1. ScGa$_{3}$O$_{6}$ (space group Cm): PBEsol average volume per atom 11 Å³ per atom
2. Sc3In2N5 (space group R-3m), +2.4% biaxial strain in the (0001) plane: PET-OMAD-S (machine-learned potential) average volume per atom 12 Å³ per atom
3. TaVNb2O10 (space group Cm), at 2.5 GPa: PET-MAD-S 1.6 (machine-learned potential) average volume per atom 13 Å³ per atom
4. Cu$_{2}$AuIn$_{2}$ (space group P3m1): PBEsol average volume per atom 17 Å³ per atom
5. TaW2ReS8 (space group P2/m): rev-vdW-DF2 average volume per atom 18 Å³ per atom
6. cubic Cs$_{2}$AgBiCl$_{6}$, (111) biaxial strain, ε = -1.2%: CHGNet 0.3.0 (machine-learned potential) average volume per atom 33 Å³ per atom; vs expt.: unstrained Cs2AgBiCl6 (Fm-3m): volume 31.43 Å³/atom (293 K, diffraction)
7. KMn$_{4}$O$_{8}$ (space group C2/m): PBE+U average volume per atom 15 Å³ per atom
8. Cu$_{4}$SnSiO$_{8}$ (space group F$\bar{4}$3m): SevenNet-l3i5 (machine-learned potential) average volume per atom 11 Å³ per atom
9. GeSiS2Se2 (space group C2), C2 order with 67% unlike pairs: PET-OMAD-S (machine-learned potential) average volume per atom 24 Å³ per atom
10. Hf$_{3}$Si$_{3}$N$_{8}$ (space group P$\bar{6}$): vdW-DF2 average volume per atom 14 Å³ per atom
11. Ba$_{2}$ZnBi$_{2}$ (space group Ibam): PBE average volume per atom 39 Å³ per atom; vs expt.: volume 36.96 Å³/atom (200 K, diffraction)
12. MgHgSe$_{2}$ (space group R3m), (10$\bar{1}$0) biaxial strain, ε = +1%: PET-OMat-S (machine-learned potential) average volume per atom 29 Å³ per atom
13. ferroelectric LiTaO$_{3}$ (space group R3c): RPBE average volume per atom 11 Å³ per atom; vs expt.: volume 10.56 Å³/atom (diffraction)
14. Pb$_{2}$Hg$_{3}$S$_{4}$Se (space group Imm2): PET-OMat-S (machine-learned potential) average volume per atom 31 Å³ per atom
15. HS (space group P4$_{1}$2$_{1}$2): SevenNet-l3i5+D3(BJ) (machine-learned potential) average volume per atom 15 Å³ per atom
16. AlB$_{2}$ (space group P6/mmm): MACE-MPA-0 (machine-learned potential) average volume per atom 8 Å³ per atom